Compound & Space group & System & Method & Remark & Result & expt. \\
\hline
zirconium carbosulfide MAX phase & - & neutral S vacancy, supercell of 32 atoms & r2SCAN meta-GGA & - & density of states within about 0.4 eV of the Fermi energy 0.272 states/eV per atom & - \\
PtNiAl$_3$ & No. 156 & Mn substitutional on Ni, 1 of 6 replaced & DFT (PBEsol) & - & density of states within about 0.4 eV of the Fermi energy 0.335 states/eV per atom; spin polarization near the Fermi level -19.48 %; net μ$_{spin}$ per cell 1.889 μB; maximum spin magnetic moment on a single atom 1.854 μB & - \\
HfZr$_2$N$_3$ & No. 164 & Na substitutional on Hf, with 25% sodium & DFT (PBEsol) & - & density of states within about 0.4 eV of the Fermi energy 0.291 states/eV per atom & - \\
ordered Si$_{2.5}$Ge$_{0.5}$SnC & No. 44 & - & DFT (PBEsol) & doubtful & density of states within about 0.4 eV of the Fermi energy 0.228 states/eV per atom & - \\
RuNiAl6 & P-6m2 & Ag substituting for Ru, 1 in 4 & LAK & - & density of states within about 0.4 eV of the Fermi energy 0.303 states/eV per atom & - \\
Co4SiGe & Pmc21 & Fe substituting for Co (next to 8 Co, 3 Ge and 2 Si), 12.5% Fe & DFT (PBEsol) & - & density of states within about 0.4 eV of the Fermi energy 1.041 states/eV per atom; spin polarization near the Fermi level -16.52 %; net μ$_{spin}$ per cell 3.739 μB; maximum spin magnetic moment on a single atom 1.312 μB & - \\
ZrTa$_2$C$_3$ & No. 164 & vanadium substitutional on Zr, 1 of 4 replaced & r2SCAN meta-GGA & - & density of states within about 0.4 eV of the Fermi energy 0.333 states/eV per atom & - \\
Nb$_2$MoN$_3$ & No. 63 & - & DFT (PBEsol) & - & density of states within about 0.4 eV of the Fermi energy 0.343 states/eV per atom & - \\
Zr$_2$TiPtSi$_4$ & No. 6 & As substitutional on Si (site 2 of 4), -2% biaxial strain in the (001) plane (indexed on the ordered cell), 25% As doping & DFT (PBEsol) & doubtful: the average over energy may be far from the value at the Fermi level itself, and can even change the other way & density of states within about 0.4 eV of the Fermi energy 0.519 states/eV per atom & - \\
ordered Hf$_{0.25}$Zr$_{0.75}$N & No. 221 & - & r2SCAN meta-GGA & - & density of states within about 0.4 eV of the Fermi energy 0.319 states/eV per atom; HfN–ZrN mixing energy (Fm-3m endmembers as reference) 3.314 meV atom⁻¹ & - \\
corundum-type Ti2O3 & R-3c & Zr substituting for Ti, 25% Zr & LAK & doubtful & density of states within about 0.4 eV of the Fermi energy 0.347 states/eV per atom & - \\
Pt$_3$S$_2$Se$_4$ & No. 164 & neutral Se vacancy (site 2 of 2), supercell of 36 atoms & PBE+D3(BJ) & - & density of states within about 0.4 eV of the Fermi energy 0.257 states/eV per atom & - \\
tetragonal rutile vanadium dioxide & - & W substitutional on vanadium, with 25% tungsten & DFT (PBE) & - & density of states within about 0.4 eV of the Fermi energy 0.664 states/eV per atom & - \\
CdSn$_5$O$_6$ & No. 25 & neutral Sn vacancy (site 3 of 3), supercell of 24 atoms & DFT-LDA & - & density of states within about 0.4 eV of the Fermi energy 0.159 states/eV per atom & - \\
LiPd$_2$Tl & No. 139 & In substitutional on Tl, 1 of 8 replaced & DFT (PBE) & - & density of states within about 0.4 eV of the Fermi energy 0.278 states/eV per atom & - \\
Hf$_2$CSn MAX phase & - & neutral Sn vacancy, supercell of 32 atoms & r2SCAN meta-GGA & - & density of states within about 0.4 eV of the Fermi energy 0.367 states/eV per atom & - \\
potassium hexachlorotungstate(IV) & No. 225 & - & r2SCAN meta-GGA & doubtful & density of states within about 0.4 eV of the Fermi energy 0.754 states/eV per atom & - \\
Si$_4$C$_3$Ge & No. 38 & - & DFT (PBEsol) & - & density of states within about 0.4 eV of the Fermi energy 0.113 states/eV per atom & - \\
Co3NiAl4 & Im-3m & - & DFT (PBE) & - & density of states within about 0.4 eV of the Fermi energy 0.514 states/eV per atom; spin polarization near the Fermi level 16.44 %; maximum spin magnetic moment on a single atom 0.272 μB & - \\
MoPt & Pmma & Au substituting for Pt, 25% Au & r2SCAN meta-GGA & - & density of states within about 0.4 eV of the Fermi energy 0.654 states/eV per atom & - \\
TiMn2 & P63/mmc & - & DFT (PBE) & - & density of states within about 0.4 eV of the Fermi energy 1.346 states/eV per atom & - \\
TiV$_3$O$_8$ & No. 10 & - & DFT (PBEsol) & - & density of states within about 0.4 eV of the Fermi energy 0.456 states/eV per atom; spin polarization near the Fermi level 79.52 %; maximum spin magnetic moment on a single atom 0.894 μB & - \\
NiAs-type rhodium monotelluride & - & neutral Rh antisite on the Te site, supercell of 32 atoms & DFT (PBE) & - & density of states within about 0.4 eV of the Fermi energy 0.698 states/eV per atom & - \\
Ta2NbSi6 & C222 & neutral Ta-on-Si antisite (next to 3 Nb, 9 Si and 2 Ta), 36-atom cell & DFT (PBEsol) & - & density of states within about 0.4 eV of the Fermi energy 0.334 states/eV per atom & - \\
Re$_2$C & No. 194 & Fe substitutional on Re, 1 of 16 replaced & DFT (PBEsol) & - & density of states within about 0.4 eV of the Fermi energy 0.302 states/eV per atom & - \\
ordered PtGe$_{0.5}$Si$_{0.5}$ & No. 26 & Sb substitutional on Ge, 1 of 8 replaced & DFT (PBE) & - & density of states within about 0.4 eV of the Fermi energy 0.270 states/eV per atom & - \\
Mo & Im-3m & - & DFT (PBE) & - & density of states within about 0.4 eV of the Fermi energy 0.654 states/eV per atom; free-carrier plasma energy averaged over all directions 8.532 eV; orientationally averaged ρλ figure of merit 6.100 10⁻¹⁶ Ω m² & plasma energy 7.46 eV (Drude fit by eye to infrared optical constants); Mo (Im-3m): product of resistivity and mean free path 6.2 10⁻¹⁶ Ω m² (film, 295 K, by Fuchs' model, Fuchs-Sondheimer fit of resistivity against thickness) \\
1T-titanium diselenide & No. 164 & P substitutional on Se, with 12.5% phosphorus & TPSS & - & density of states within about 0.4 eV of the Fermi energy 0.298 states/eV per atom & - \\
CrTaS$_4$ & No. 187 & - & DFT (PBE) & - & density of states within about 0.4 eV of the Fermi energy 0.433 states/eV per atom & - \\
ordered Ta$_{0.8}$Nb$_{0.2}$C & No. 12 & - & DFT (PBE) & - & density of states within about 0.4 eV of the Fermi energy 0.328 states/eV per atom & - \\
ordered Ba$_{0.5}$Sr$_{0.5}$Si$_2$ & No. 10 & La substitutional on Ba, 1 of 4 replaced & DFT (PBEsol) & - & density of states within about 0.4 eV of the Fermi energy 0.333 states/eV per atom & - \\
Ti$_3$Al$_8$ & No. 12 & - & r2SCAN+rVV10 & - & density of states within about 0.4 eV of the Fermi energy 0.488 states/eV per atom & - \\